DFT results

At the DFT (PBEsol) level, Hf3SiO8 [Immm] (remark: doubtful: two programs disagree under PBEsol) shows a volume of 11.2 Å³ per atom.
At the PET-MAD-S 1.6 (machine-learned potential) level, SrTeF6 [C2/m] shows a volume of 20.9 Å³ per atom.
At the DFT (PBEsol) level, wolframite-type indium orthovanadate [P2/c] shows a volume of 11.0 Å³ per atom. Measurements on InVO4 (Cmcm) find a volume of 13.53 Å³/atom (diffraction).
According to r²SCAN+D3(BJ), HfS (hafnium monosulfide) [I41md] has a volume of 16.9 Å³ per atom.
According to OFR2, Y3NbO7 [C2221] has a volume of 13.1 Å³ per atom.
According to HSE06 hybrid DFT, TiP4 [Cmmm] has a volume of 15.9 Å³ per atom.
At the DFT (PBEsol) level, Zn2STe [R3m] shows a volume of 23.3 Å³ per atom.
At the HSE06 hybrid DFT level, Ba4Mg4As3PO2 [Amm2] shows a volume of 23.3 Å³ per atom.
According to DFT (PBEsol), Li2AlGaTeSe3 [P1] has a volume of 24.6 Å³ per atom.
According to DFT (PBEsol), Hf2CoCuGe2 [P3m1] has a volume of 15.3 Å³ per atom.
At the DFT (PBEsol) level, AgZn2GaO4 [Fmm2] (remark: doubtful: it relaxed to a cell whose proportions differ from the given one's by over 8%) shows a volume of 12.5 Å³ per atom.
At the HSE06 hybrid DFT level, GaAlP2 [R-3m] shows a volume of 20.8 Å³ per atom.
At the DFT (PBEsol) level, InGa2N3 [Pmn21] shows a volume of 12.6 Å³ per atom.
At the DFT (PBEsol) level, Ba4HfSn2RuO12 [R-3m] shows a volume of 14.6 Å³ per atom.
At the r2SCAN meta-GGA level, YAlO3 (yttrium monoaluminate) [Pmc21] shows a volume of 10.9 Å³ per atom. In the lab, YAlO3 (P63/mmc) shows a volume of 12.34 Å³/atom (diffraction).
According to DFT (PBEsol), Ca2Pb2Te3S [I4/mmm] has a volume of 30.7 Å³ per atom.
According to r²SCAN+rVV10, LaIrO4 [P21/c] has a volume of 13.0 Å³ per atom.
At the MACE-MPA-0 (machine-learned potential) level, FePdNi4 [C2/m] shows a volume of 11.9 Å³ per atom.
According to DFT (PBEsol), NdTlS2 [R-3m] has a volume of 26.6 Å³ per atom.
At the PET-OMat-S (machine-learned potential) level, FePt3Ni3 [R3m] shows a volume of 13.3 Å³ per atom.
At the r2SCAN meta-GGA level, Ni6Si7Ge [Pm] shows a volume of 13.0 Å³ per atom.
At the r2SCAN meta-GGA level, PtCuAl [F-43m] shows a volume of 16.4 Å³ per atom.
According to r²SCAN+rVV10, Mg4ZnGa [P4/mmm] has a volume of 19.4 Å³ per atom.
At the DFT (PBEsol) level, C1b MnPtSn shows a volume of 19.1 Å³ per atom. In the lab, MnPtSn (F-43m) shows a volume of 20.48 Å³/atom (diffraction).